First-principles data

At the MACE-MPA-0 (machine-learned potential) level, rhombohedral Co3 Cr1 S6 (R-3) shows a lowest q = 0 optical phonon frequency ν_opt (minus sign if imaginary) of 136.5 cm^-1.

At the DFT-PBEsol level, tetragonal Al4 Ce1 Ga2 Ir1 (P4/mmm) (+4.5% shear strain between [110] and [001]) shows a density of states within about 0.2 eV of the Fermi energy of 0.909 states/eV per atom, a strain energy E_s of 7.644 meV atom⁻¹ and a tangential stress of 3.021 GPa.

At the DFT-r2SCAN level, orthorhombic Al1 Cu1 Ni1 (Imma) (at 1.5 GPa) shows an a-axis length of 4.580 Å, a lattice parameter b of 4.815 Å, a c-axis length of 6.616 Å, a crystal density of 6.794 g/cm3, a mean nearest-neighbor separation of 2.453 Å and a minimum first-shell coordination distance d_min of Ni of 2.344 Å.

According to MACE-MPA-0 (machine-learned potential), Ba5Sb2OS (P4/mmm) has an atomic volume of 37 Å³ per atom.

According to DD-r2SCANH, CsHg2InTe4 (I222) has a computed min. direct gap of 2.419 eV.

At the DFT-r2SCAN level, Mg5TaO6 (C2/m) (remark: doubtful: a missing or small moment may come from starting with too little spin, or none) shows an average distance from the Ta site to its 6 nearest neighbors of 2.224 Å.

At the MS0 level, C14H8N2Se3 (Pca21) (at 2 GPa) shows an electron band mass of 2.61 m_e.

According to DFT-r2SCAN, CuHfN2 (I41/amd) has a crystal density of 9.893 g/cm3, a mean nearest-neighbor separation of 2.125 Å, an a-axis length of 4.207 Å, a c-axis length of 10.24 Å and an average distance from the Cu site to its 6 nearest neighbors of 2.371 Å.

At the r2SCANh level, monoclinic Sb2S3 (antimony(III) sulfide) (P21/m) shows a computed energy band gap of 1.5 eV. Experiment gives Sb2S3 (orthorhombic stibnite, Pnma) a band gap of 1.7 eV (single crystal, optical absorption).

According to DFT-PBEsol, Li2CuIn (F-43m) (on the lattice of Li2AgIn) has a density of states within about 0.2 eV of the Fermi energy of 0.347 states/eV per atom and an average Fermi velocity of 9.489 10⁵ m/s.

According to EAM (force field), Ag5Au3 (P4/mmm) (remark: without LO-TO splitting) has a highest optical phonon frequency at Γ of 166 cm^-1.

At the PET-MAD-S 1.6 (machine-learned potential) level, cubic Hg1 K1 Rb1 Te1 (F-43m) shows a lowest q = 0 optical phonon frequency ν_opt (minus sign if imaginary) of 35.29 cm^-1.